Computed values

crystal  symmetry  system  functional  remark  result  observed
WTi$_{3}$O$_{8}$  Immm  $\mathrm{V_{Ti}}^{×}$ (site 2 of 2), 36-atom cell, from the pure elements  DFT (LDA)  doubtful: it includes the strain energy of another functional's geometry  formation energy 4.8 eV  -
Hf$_{2}$MoSi$_{2}$  P4/mbm  -  DFT-PBEsol  -  elastic constant C33 274.2 GPa; elastic constant C44 146.8 GPa; highest zone-centre vibration of the computed cell 464.9 cm⁻¹; Poisson's ratio (Hill average) 0.231; longitudinal speed of sound in a polycrystal 5.767 km/s; transverse speed of sound in a polycrystal 3.409 km/s  -
YInAl2  P4/mmm  -  MACE-MPA-0 (machine-learned potential)  -  volume 21 Å³/atom  -
AlB2-type NbB$_{2}$  P6/mmm  $\mathrm{Ga_{Nb}}$, 4.17% Ga  DFT-r2SCAN  -  lattice constant a 3.092 Å; lattice constant c 3.345 Å; mean distance from the doped site to its 12 nearest neighbours 2.439 Å; change in volume per atom 0.024 %  -
Fe$_{5}$Ge  P$\bar{3}$m1  $\mathrm{V_{Fe}}^{×}$ (next to 11 Fe and 3 Ge), 36-atom cell  DFT-PBEsol  -  density of states within about 0.4 eV of the Fermi level 0.871 states/eV per atom; spin polarisation near the Fermi level -7.09 %; net spin moment of the cell 57.52 μB; largest spin moment on one atom 2.493 μB  -
Mg$_{2}$NiTe$_{3}$  P6$_{3}$22  -  DFT-PBEsol  not the ground state; doubtful  volume 23 Å³/atom  -
W$_{7}$Ag  Cmmm  (100) face, 4.7 Å film  DFT-r2SCAN  -  work function 4.2 eV  -
PbPo  Fm$\bar{3}$m  $\mathrm{O_{i}}^{×}$, 32-atom cell  DFT-r2SCAN  -  largest shift of a host atom 0.550 Å  -
MgTiZn$_{2}$  P4/mmm  $\mathrm{Li_{Zn}}$, 1 in 16  DFT-r2SCAN  -  density of states within about 0.4 eV of the Fermi level 0.536 states/eV per atom  -
YNbO4  I41/amd  -  DFT-PBEsol  -  hole mass (harmonic mean over directions) 1.493 m_e  -
Pt$_{2}$ZnSi  P2$_{1}$/m  -  DFT-r2SCAN  -  volume 16 Å³/atom  -
LaAgCdP$_{2}$  P3m1  $\mathrm{Mg_{Ag}}$, 1 in 9  DFT-PBEsol  doubtful  substitution energy -0.5 eV  -
MnBi$_{2}$GeS$_{6}$  R3  $\mathrm{Mn_{Bi}}^{×}$ (site 2 of 2), 30-atom cell  HISS  not the ground state; doubtful: the cells may differ in a second way, such as a distortion that only some of them made, so their differences needn't come from the stated change  calculated widest gap near the Fermi level 0.704 eV; calculated gap between filled and empty levels 0.212 eV; net spin moment of the cell 19 μB; largest spin moment on one atom 4.575 μB  -
Hg$_{2}$Zn$_{3}$Se$_{5}$  Imm2  -  DFT-HSE06  -  formation energy -0.6 eV/atom  -
AcCuTeO$_{6}$  P312  (11$\bar{2}$0) face, 5.2 Å film  DFT-PBEsol  -  ionization energy 6.5 eV  -
IrNiSn$_{4}$  P4/mmm  (101) face, 14.5 Å film  BEEF-vdW  -  work function 4.4 eV  -
PtCu$_{3}$  Pm$\bar{3}$m  $\mathrm{Mo_{Pt}}$, 1 in 8  DFT (LDA)  -  density of states within about 0.4 eV of the Fermi level 0.517 states/eV per atom  -
Ag$_{2}$Al$_{6}$As$_{3}$PTe$_{4}$  Fmm2  -  DFT-HSE06  -  hole mass (harmonic mean over directions) 0.647 m_e; energy of mixing from AgAl3As2Te2 and AgAl3P2Te2 in the P-4m2 structure 0.883 meV/atom  -
LiO  Pnma  (110) surface, 7.9 Å film  r²SCAN+rVV10  -  ionization energy 4.8 eV  -
SnHgS$_{2}$  R$\bar{3}$m  -  rMS-RPBEl  -  hole mass (harmonic mean over directions) 0.727 m_e  -
Ag$_{2}$V$_{3}$S$_{6}$Te  P$\bar{6}$2m  $\mathrm{N_{S}}$ (4-fold site), 16.7% N  DFT-r2SCAN  -  lattice constant a 5.452 Å; lattice constant c 7.934 Å; mean distance from the doped site to its 4 nearest neighbours 2.063 Å; change in volume per atom -4.168 %  -
GaAl$_{3}$N$_{4}$  I$\bar{4}$2m  $\mathrm{Al_{Ga}}^{×}$, 40-atom cell, from the pure elements  optB86b-vdW  doubtful: it includes the strain energy of another functional's geometry  formation energy -1.9 eV  -
Mg7InCu2Ga2  I222  close pair  DFT-PBEsol  -  density of states within about 0.4 eV of the Fermi level 0.364 states/eV per atom  -
β-Li$_{3}$TaO$_{4}$  -  $\mathrm{S_{O}}$ (site 4 of 4), 1 in 16  DFT-HSE06  -  calculated widest gap near the Fermi level 4.306 eV; calculated gap between filled and empty levels 4.306 eV  undoped Li3TaO4 (C2/c): smallest direct gap 4.85 eV (diffuse reflectance)